First-principles data

orthorhombic MgGeO₂ in Amm2, at 15 GPa by PET-OMat-S (machine-learned potential) → atomic volume 10.5 Å³ per atom
Ti7NbC4 in R3m, -2.4% biaxial strain in the (10-10) plane by GGA-PBE → atomic volume 13.1 Å³ per atom
monoclinic CSi₇ in Pm, -3% uniaxial strain along [100] by GFN1-xTB (tight binding) → atomic volume 18.6 Å³ per atom
orthorhombic In₃AlP₂As₂ in Amm2, Amm2 order with 42% unlike pairs by PET-OMat-S (machine-learned potential) → energy relative to the ordered Pmm2 structure 6.266 meV atom⁻¹
rhombohedral Pb₂ZrNbO₆ in R3m by DFT-LDA (remark: doubtful: it includes the strain energy of another functional's geometry) → total energy with respect to the P4/mmm structure -9.59 meV atom⁻¹
NiSO3F in P21/c by PBE+U → ΔHf -1.62 eV atom⁻¹
tetragonal PSN in P4/mmm by GW (G0W0@PBE) → calculated smallest direct gap 2.625 eV; vs expt.: Pb2ScNbO6 (alloy, Pm-3m): band gap = 3.2 eV (optical absorption edge)
cubic MgCdGa₄O₈ in F-43m, +2% uniaxial strain along [110] by GGA-PBEsol → average electron effective mass 0.24 mₑ